Compound & Space group & Theory & Remark & Bulk modulus B0 [GPa] & experimental value \\
\hline
monoclinic RhCo3Mg2Ca4 & C2, No. 5 & DFT-PBEsol & - & 59 & - \\
orthorhombic NiCo3 & Pmmn, No. 59 & MACE-MPA-0 (machine-learned potential) & - & 213 & - \\
monoclinic Hf3PTe3 & P2_1/m, No. 11 & DFT-PBEsol & - & 66 & - \\
rhombohedral TiHf6N7 & R-3m, No. 166 & PET-MAD-S 1.6 (machine-learned potential) & - & 231 & - \\
tetragonal CaLiAs & P4/nmm, No. 129 & DFT-PBEsol & - & 47 & - \\
rhombohedral Sn2Sr3Ba3O2 & R-3m, No. 166 & DFT-PBEsol & - & 45 & - \\
orthorhombic PdCu3Ir4 & C222, No. 21 & DFT-PBEsol & - & 278 & - \\
orthorhombic ZnSr2SbP & Ima2, No. 46 & MACE-MPA-0 (machine-learned potential) & - & 40 & - \\
Cu2ZnSnS4 & I-42m & DFT-PBEsol & - & 80 & Cu2ZnSnS4 (ordered kesterite, I-4): bulk modulus = 74 GPa (300 K, high-pressure powder XRD) \\
monoclinic Ru5Rh3 & P2/m, No. 10 & SevenNet-0 (machine-learned potential) & - & 274 & - \\
hexagonal V3Ta3SiGe2 & P-62m, No. 189 & SevenNet-l3i5 (machine-learned potential) & - & 173 & - \\
tetragonal Rh2MnSb & I4/mmm, No. 139 & DFT-PBEsol & - & 198 & - \\
tetragonal Ni4PdCoPt2Si4 & I4mm, No. 107 & DFT-PBEsol & - & 227 & - \\
monoclinic Ir2CoMn3Si6 & C2/m, No. 12 & MACE-MPA-0 (machine-learned potential) & - & 243 & - \\
Co2Pt7 & Fmmm & MACE-MPA-0 (machine-learned potential) & - & 256 & - \\
Hf4SSeTe6 & Pm & SevenNet-0+D3(BJ) (machine-learned potential) & - & 41 & - \\
orthorhombic NbMn2Ge & Ama2, No. 40 & DFT-r2SCAN & doubtful: a missing or small moment may come from starting with too little spin, or none & 226 & - \\
mu-Ni6Ta7 & - & EAM (force field) & - & 149 & - \\
cubic AlCuPtMn & F-43m, No. 216 & DFT-PBEsol & - & 167 & - \\
trigonal CuNi3Co2 & P-3m1, No. 164 & DFT-PBEsol & - & 223 & - \\
orthorhombic Ga6NiCo5 & Cmmm, No. 65 & PET-OMat-S (machine-learned potential) & - & 165 & - \\
orthorhombic Fe2LaPN & Cmcm, No. 63 & SevenNet-l3i5 (machine-learned potential) & - & 130 & - \\
orthorhombic GaRu2V2 & Cmcm, No. 63 & DFT-PBEsol & - & 245 & - \\
tetragonal Sr4CaCdP2Bi2 & P4/mmm, No. 123 & DFT-PBEsol & - & 37 & - \\